Cr2BiTe6 (space group #162) by SCAN+rVV10 (remark: doubtful: it includes the strain energy of another functional's geometry) → energy of formation -0.19 eV/atom
B2 MnPd by WC (remark: not the ground state) → volume 14.6 Å³/atom; vs experimental value: volume = 15.63 Å³/atom (diffraction)
PtRu (space group R-3m) by r2SCAN → density of states within about 0.2 eV of the Fermi level 1.363 states/eV per atom, mean Fermi velocity 4.484 10⁵ m/s
In3AlN3As (space group #6), under biaxial strain of +1.2% in the (100) plane by LDA → volume 16.7 Å³/atom
CaCuAuSn2 (space group #2) by HSE06 (remark: doubtful: it includes the strain energy of another functional's geometry) → energy relative to the P2/c order -1.523 meV/atom
Y2BiSe (space group #227), using the Y2BiTe cell parameters by r2SCAN → mean distance to the nearest neighbour 3.086 Å, mean distance from the Se site to its 6 nearest neighbours 3.047 Å
Li2CrBr4 (space group #12), under biaxial strain of +0.8% in the (010) plane by HSE06 → mean electron mass 1.67 m_e
Cd2SiGeP3Bi (space group #1) by TPSSh → calculated band gap 0.95 eV
Ag4InGaB2S8 (space group #5) by r2SCAN → hole mass (harmonic mean over directions) 0.948 m_e
C4H6N4O4 (space group #148), P = 4 GPa by rVV10 → lowest optical phonon at the zone centre (negative if imaginary) 56.88 cm⁻¹
Ba5Mg (space group P4/mmm) by HSE06 → energy of formation -0.01 eV/atom
TiTaRe3 (space group Fmm2), at 20 GPa by PBEsol → calculated band gap 0.00 eV
PdNb2O6 (space group C2/m) by TASK (remark: doubtful) → mean electron mass 1.52 m_e
ScTi2AlO6 (space group #146), using the ScTi2VO6 cell parameters by HSE06 → net moment 0.20 μB/atom
SrZn7O8 (space group P3m1) by MACE-MPA-0+D3(BJ) (machine-learned potential) → elastic constant C44 25.72 GPa, Poisson's ratio (Hill average) 0.395, longitudinal speed of sound in a polycrystal 5.399 km/s, transverse speed of sound in a polycrystal 2.251 km/s, elastic Debye temperature 321.6 K
SnPt2STe4Se (space group #8), shear strain of +1.5% between the [001] and [010] directions by HSE06+D3(BJ) → density of states within about 0.2 eV of the Fermi level 0.097 states/eV per atom
C3H10Cl2N2O4 (space group #2) by DD-RSH-CAM → calculated band gap 10.52 eV
C6H18Si2S (space group #15) by r²SCAN+D3(BJ) (remark: doubtful) → hole mass (harmonic mean over directions) 6.066 m_e
UCo2Ge2 (space group I4/mmm), +2.4% biaxial strain in the (001) plane, other dimensions held by HSE06 → density of states within about 0.2 eV of the Fermi level 0.339 states/eV per atom, spin polarisation near the Fermi level 41.66 %, largest spin moment on one atom 2.546 μB
TlSe-type InGaSe2, input structure in space group P4/ncc by r2SCAN → density 5.514 g/cm³, mean distance to the nearest neighbour 2.575 Å, lattice constant a 8.218 Å, lattice constant c 6.109 Å, shortest distance from Ga to another atom 2.416 Å; vs experimental value: a = 8.051, c = 6.317 Å (X-ray diffraction)
Sc4Ge2N (space group #139) by PBEsol → energy of formation -1.18 eV/atom
Mg3FeO4 (space group Cmmm) by N12-SX (remark: not the ground state) → net moment 0.00 μB/atom
ICl3 (space group P-1) by HSE06+D3 → volume 33.5 Å³/atom; vs experimental value: volume = 29.24 Å³/atom (123 K, diffraction)
NiCo2Ge2 (space group P4/mbm) by PBEsol → volume 11.8 Å³/atom